DFT results

Compound, Space group, Case, measured, Method, Remark, Result
AlGa3O6, Cm, -, -, DFT-PBEsol, -, shortest O–X distance (X in the first shell) 1.835 Å; longest O bond length in the first coordination shell 2.067 Å
Na3PS2Se2, Cc, ordered variant in Cc, -, LAK, doubtful: it includes the strain energy of another functional's geometry, ΔHf -1.00 eV per atom
ordered W0.5Mo0.5S2, -, "free-standing 2D crystal, biaxially strained in plane by -0.5%", -, DFT-HSE06, -, electron affinity 3.92 eV
Al4Se3Te3, P2/m, -, -, DFT (LDA), -, "near-Fermi-level density of states (DOS, window half-width ≈ 0.2 eV) 0.183 states/eV per atom"
Rb4PtPdF12, R-3m, (0001) in-plane biaxial strain of -0.8%, -, rev-vdW-DF2, -, cell volume per atom 17.3 Å3/atom
BaTi2HfO6, I-42m, -, -, DFT-PBEsol, -, mass per unit volume 7.152 g cm⁻³; average nearest-neighbour interatomic distance 2.088 Å; lattice constant a 5.476 Å; lattice parameter c 7.861 Å; average Ti-site bond length (6 nearest neighbors) 2.025 Å
ordered InTe0.5Se0.5, -, "free-standing 2D crystal, biaxially strained in plane by -1%", -, DFT (LDA), -, direction-averaged hole mass mh (harmonic mean) 0.920 m_e; E_strain 1.206 meV/atom; mean normal membrane stress (tension positive) -0.339 N/m
KH2PO3S, Cm, (100) in-plane biaxial strain of +1%, -, DFT-PBEsol, -, longest K bond length in the first coordination shell 3.085 Å; lattice strain perpendicular to the (100) planes -0.942 %
ZrC, P63mc, -, "ZrC (Fm-3m): volume 12.98 Å³/atom (298 K, diffraction)", PET-MAD-S 1.6 (machine-learned potential), -, cell volume per atom 16.4 Å3/atom
NaLiB2O4, I-4, at 1.5 GPa, -, HSE06@PBE, -, calculated minimum direct band gap 8.696 eV
ZnSnO2, P4mm, -, -, DFT (LDA), -, cell volume per atom 15.6 Å3/atom
LiCrC2O6, R32, -, -, DFT-PBE, -, cell volume per atom 10.1 Å3/atom
Fe3Al, Pm-3m, at 12 GPa, "Fe3Al (D03, Fm-3m) at ambient pressure: ordered moment 1.46 μB (for Fe, 298 K, A site, neutron diffraction)", DFT-PBEsol, -, Fermi-surface average of vF 2.841 10⁵ m/s; largest local spin magnetic moment μ_spin 2.236 μ_B; enthalpy relative to the Fm-3m phase 30.89 meV/atom
ordered RbCaCl2.5Br0.5, Cmmm, -, -, DFT-r2SCAN, doubtful, direction-averaged hole mass mh (harmonic mean) 1.632 m_e
ZrNbCSi, R3m, -, -, PET-OMat-S (machine-learned potential), -, B0 156 GPa
In3GaAl2N6, P3m1, (10-10) in-plane biaxial strain of +1%, -, DFT-r2SCAN, -, E_strain 2.338 meV/atom; average in-plane stress (tensile positive) 3.078 GPa
hexagonal ZnS, -, "under uniaxial strain of +3% in the [1-100] direction, other dimensions fixed", "unstrained ZnS (cubic, F-43m): electronic permittivity 5.13; unstrained ZnS (zincblende, F-43m): refractive index 2.4 (300 K)", DFT-PBE, -, lowest optical phonon frequency at Γ (imaginary shown as negative) 68.84 cm⁻¹; one-third of the trace of the high-frequency dielectric tensor 5.874; long-wavelength index of refraction (isotropic average) 2.424
ordered Mg0.2Cd0.4Zn0.4O, R3m, -, -, DFT-PBE, -, calculated minimum direct band gap 0.146 eV
IrSi2, Fm-3m, uniaxial [001] strain of -1.2%, -, optB88-vdW, without LO-TO splitting, highest-frequency Γ mode without LO–TO splitting 307 cm⁻¹
Si2GeN4, P21/m, -, -, GFN1-xTB (tight binding), -, cell volume per atom 11.8 Å3/atom
CdCl2, R-3m, (0001) in-plane biaxial strain of +2%, -, PBE+D3(BJ), doubtful, optical birefringence (extraordinary minus ordinary) -0.186
GeZrO4, P21/c, -, -, MACE-MPA-0 (machine-learned potential), -, lowest optical phonon frequency at Γ (imaginary shown as negative) 61.60 cm⁻¹
ordered Ge0.25Si0.75, C2/m, uniaxial [100] strain of -1.5%, -, HSE06@PBE, -, calculated minimum direct band gap 1.417 eV
Hf3C2, P63/mmc, -, -, DFT-r2SCAN, -, ΔHf -0.90 eV per atom